Simulation summary

* GaTe$_2$Tl [P4/mmm, tetragonal]: DFT (PBEsol) average volume per atom 28.1 Å³/atom; vs experimental value: GaTe2Tl (I4/mcm): volume = 30.48 Å³/atom (diffraction)
* TaSi3C2Ge2 [Cmm2], at 5 GPa: DFT (PBEsol) D(E) averaged from about 0.2 eV below to about 0.2 eV above E$_F$ 0.319 states/eV per atom